PW91 predicts that IrCoNiSi6 (I4mm) has an average DOS within approximately ±0.2 eV of the Fermi level of 0.281 states/eV per atom.

DFT-LDA predicts that rhombohedral NbTaK<sub>2</sub>O<sub>6</sub> (No. 160) (biaxial ε<sub>∥</sub> = -2.25%, (0001) plane) (remark: doubtful) has a direction-averaged hole mass m<sub>h</sub> (harmonic mean) of 1.385 m₀.

In the lab, unstrained Sb2SeTe2 (R-3m) shows a volume of 30.32 Å³/atom (302 K, diffraction). PBE+D3(BJ) gives rhombohedral Sb<sub>2</sub>SeTe<sub>2</sub> (No. 160) (biaxial ε<sub>∥</sub> = -1.6%, (0001) plane) a volume per atom of 29.1 Å3/atom.

DFT (PBEsol) gives tetragonal Ga<sub>2</sub>ZnS<sub>4</sub> (No. 121) an energy per atom referenced to the P-42m structure of -0.03 meV atom⁻¹.

DFT (PBE) predicts that a two-dimensional (2D) nanosheet of ZrHfS<sub>2</sub>Se<sub>2</sub> (strained -0.75% along both in-plane axes) has an E<sub>vac</sub> − E<sub>VBM</sub> of 5.81 eV.

DFT (PBEsol) predicts that B27 TiSi (+1% axial strain in the [010] direction) has a volume per atom of 14.6 Å3/atom.

DFT (PBEsol) predicts that tetragonal ordered Sc<sub>0.75</sub>In<sub>0.25</sub>N (No. 123) (-1% axial strain in the [100] direction) has a volume per atom of 11.5 Å3/atom.

PBE+D3(BJ) predicts that ilmenite-type MgSnO3 (R-3) (at 5 GPa) has an enthalpy relative to the R32 phase of -13.56 meV atom⁻¹.